| compound | symmetry | system | functional | remark | result | expt. |
|---|---|---|---|---|---|---|
| ErAuCu<sub>4</sub> | F-43m, cubic | - | PET-OMat-S (machine-learned potential) | - | cell volume per atom 14.8 A^3/atom | - |
| BaCdZn<sub>2</sub> | R3m, rhombohedral | - | r2SCAN+SOC | - | electronic density of states near the Fermi level (within about 0.2 eV) 0.700 states/eV per atom; mean magnitude of the group velocity on the Fermi surface 4.367 10⁵ m/s | - |
| Hf<sub>4</sub>CO | I4<sub>1</sub>md, tetragonal | - | MS-B86bl | doubtful: it includes the strain energy of another functional's geometry | total energy with respect to the Cmmm structure -3.03 meV per atom | - |
| scheelite zirconium germanate | - | - | rigid-ion Morse (force field) | - | cell volume per atom 10.5 A^3/atom | volume 10.41 Å³/atom (diffraction) |
| CaTiH<sub>6</sub> | R-3m, rhombohedral | - | WC | doubtful: it relaxed to a cell whose proportions differ from the given one's by over 8% | min. optical phonon freq. at Γ (imag. as negative) -905.2 cm^-1 | - |
| Fe3Ge | Fm-3m | +1% biaxial strain in the (110) plane | PBEsol+DMFT | - | largest long-lived d-shell local moment in the paramagnetic state 2.348 Bohr magnetons; instantaneous d-shell moment (maximum over sites) 2.605 Bohr magnetons | - |
| C<sub>6</sub>H<sub>10</sub>F<sub>6</sub>N<sub>2</sub>Si | P2/c, monoclinic | under an applied pressure of 4 GPa | LDA | - | electron effective mass 1.67 mₑ | - |
| C12H16Cl2AuN4O2 | P-1 | at 4 GPa | r2SCAN+D3(BJ) | - | largest Cl–ligand distance in the first coordination shell 2.543 Å; dilatation ΔV/V -15.57 % | - |
| Cu<sub>2</sub>ZnZrSe<sub>4</sub> | I-42m, tetragonal | - | SevenNet-0 (machine-learned potential) | - | shear modulus (VRH average) 7.44 GPa; VRH Young's modulus 21.37 GPa; elastic stiffness c11 59.43 GPa; elastic stiffness c12 58.79 GPa; elastic stiffness c13 48.42 GPa; elastic stiffness c33 63.31 GPa | - |
| Mg4Pd3Zn | R-3m | - | PBEsol | - | ΔH<sub>f</sub> -0.55 eV atom⁻¹ | - |
| Rb<sub>2</sub>TaNbO<sub>6</sub> | Imm2, orthorhombic | - | DD-RSH-CAM | - | computed lowest direct band-gap energy E<sub>dir</sub> 4.778 eV | - |
| Ba<sub>3</sub>As<sub>2</sub>S<sub>8</sub> | P-3m1, trigonal | +1.5% (0001) biaxial strain | PET-MAD-S 1.6+D3(BJ) (machine-learned potential) | - | strain-induced change in total energy 2.820 meV per atom; half-trace of the in-plane stress tensor (compression negative) 1.078 GPa | - |